Calculations on the (110) surface of MoGeSi (I4mm) (9.3 Å film) with GGA-PBE yield a mean distance to the nearest neighbour of 2.571 Å, a distance between the film's outermost nuclei of 7.176 Å and a shortest distance between two atoms of 2.521 Å. With GGA-PBE, we obtain for the CoFePd(100) surface (I4mm) (5.8 Å thick film) a calculated band gap of 0.0 eV. With GGA-PBE, we obtain for a neutral In vacancy in Sc3InN4 (I4/mmm) (32-atom cell) a mean outward shift of the defect site's first shell of neighbours of 0.066 Å and a largest shift of a host atom of 0.070 Å. Calculations on a (10-11) slab of BeF₂ (beryllium fluoride) (P6₂22) (13.3 Å thick film) with GGA-PBEsol yield a calculated band gap of 6.1 eV. With PBE+D3(BJ), we obtain for a (10-10) slab of AlN (aluminum nitride) (10.8 Å thick film) a calculated band gap of 2.7 eV. Experiment gives bulk AlN (wurtzite, P63mc) a band gap of 6.2 eV (298 K). Calculations on PtSeTe (P3m1) with PBE+D3(BJ) yield a density of states within about 0.4 eV of the Fermi level of 0.328 states/eV per atom. Calculations on a 2D sheet of Cl₂O₂TiZn (Pmm2) (1 layer thick) with PBE+D3(BJ) (remark: doubtful) yield an ionization energy of 7.4 eV. Calculations on Cd₆S₃SeTe₂ (P3m1) with GGA-PBEsol yield a lattice constant a of 4.307 Å and a lattice constant c of 21.15 Å. With PW91, we obtain for Si substituting for In in AlIn (R-3m) (1 in 16) (remark: doubtful: it includes the strain energy of another functional's geometry) a substitution energy of 0.5 eV. With GGA-PBE, we obtain for a 2D sheet of VSe₂ (vanadium diselenide) (P-3m1) (thickness of 2 layers) a work function of 5.0 eV. As measured, VSe2 (P-3m1) has a work function of 5 eV (film, 1 layer, 300 K, synchrotron photoemission). With GGA-PBEsol, we obtain for a (100) film of NiCu (about 8 Å thick ({111} on the underlying cubic axes), with Fe for the outermost Cu) (remark: doubtful) a density of states within about 0.2 eV of the Fermi level of 1.062 states/eV per atom and a largest spin moment on one atom of 2.820 μB. With r²SCAN, we obtain for a neutral H interstitial defect (Hᵢ) in B₂NbTi (Amm2) (28-atom supercell, elemental reference states) a formation energy of -0.2 eV. Calculations on Ta replacing Hf (Ta(Hf)) (site 2 of 2) in GeHf₂O₈Si (C2) (1/4 substitution) with r²SCAN yield a net spin moment of the cell of 1 μB and a largest spin moment on one atom of 0.758 μB. With BLYP, we obtain for Si₃Sn₂ (C2/m) a density of states within about 0.4 eV of the Fermi level of 0.134 states/eV per atom. With GGA-PBE, we obtain for the (100) surface of GeSiO4 (Cmmm) (9.2 Å film) a mean distance to the nearest neighbour of 1.784 Å, a distance between the film's outermost nuclei of 8.650 Å and a shortest distance between two atoms of 1.708 Å. With GGA-PBEsol, we obtain for a (11-20) slab of Al₂O₃ (alumina) (R3m) (7.6 Å thick film) a mean distance to the nearest neighbour of 1.797 Å, a distance between the film's outermost nuclei of 7.230 Å and a shortest distance between two atoms of 1.708 Å.